At the GGA-PBEsol level, Nb3TiO8 (Pmmm) shows a volume of 11.4 Å^3/atom.
According to TPSS, LaPdGa (P-6m2) has a D(E) averaged from about 0.2 eV below to about 0.2 eV above E<sub>F</sub> of 0.805 states/eV per atom and an average v<sub>F</sub> of 4.370 10⁵ m/s.
According to WC, Li<sub>2</sub>CdSiS<sub>2</sub>Te<sub>2</sub> (C2) has a CBM effective mass of 0.20 m₀.
At the HSE06@PBE level, RbCdCO<sub>3</sub>F (P-6m2) shows a computed band gap E<sub>g</sub> of 3.51 eV. In experiments on it, the optical gap is 5.05 eV (powder, diffuse reflectance).
At the GGA-PBEsol level, ordered In<sub>0.4</sub>Al<sub>0.6</sub>P (R3m) shows a CBM effective mass of 0.35 m₀.
According to PET-OMat-S (machine-learned potential), Ti<sub>2</sub>Cu<sub>7</sub> (Fmmm) has a heat of formation of -0.04 eV atom⁻¹.
According to SOGGA11, W<sub>2</sub>CrMn (Fm-3m) has a volume of 13.9 Å^3/atom.
At the r2SCAN+D3(BJ) level, ordered In<sub>0.25</sub>Ga<sub>0.75</sub>As<sub>0.25</sub>Sb<sub>0.75</sub> (Amm2) shows a 50th-percentile optical transition energy of 3.352 eV.
At the sX-LDA level, HfTa<sub>3</sub> (Fm-3m) shows a computed band gap E<sub>g</sub> of 0.00 eV.
At the HSE03+SOC level, SrAuAs (P-6m2) (+1.2% biaxial strain in the (0001) plane) shows a D(E) averaged from about 0.2 eV below to about 0.2 eV above E<sub>F</sub> of 0.143 states/eV per atom, an energy difference ΔE with respect to the unstrained lattice of 3.904 meV atom⁻¹ and an average in-plane stress (tensile positive) of 2.123 GPa.
At the GGA-PBEsol level, Zn8Sn (I4/mmm) shows a D(E) averaged from about 0.2 eV below to about 0.2 eV above E<sub>F</sub> of 0.285 states/eV per atom.
According to LDA, ZrCo<sub>6</sub>P<sub>4</sub> (P-6m2) (+2.4% biaxial strain in the (10-10) plane) has a D(E) averaged from about 0.4 eV below to about 0.4 eV above E<sub>F</sub> of 0.706 states/eV per atom.
According to GGA-PBEsol, Ti<sub>3</sub>Co<sub>3</sub>NiPtAl<sub>2</sub> (Cm) (-3.6% uniaxial strain along [010]) has a magnetic moment per atom of 0.10 Bohr magnetons per atom.
At the optB88-vdW level, C<sub>4</sub>H<sub>10</sub>Se (P2<sub>1</sub>) (at 2 GPa) shows a m<sub>h</sub>* (harmonic average over directions) of 4.373 m₀.
At the BLYP level, Sc<sub>2</sub>SbS (R-3m) (remark: doubtful: it includes the strain energy of another functional's geometry) shows a heat of formation of -1.34 eV atom⁻¹.
According to LDA, CdSb<sub>2</sub> (Pa-3) (remark: doubtful: it includes the strain energy of another functional's geometry) has a heat of formation of 0.18 eV atom⁻¹.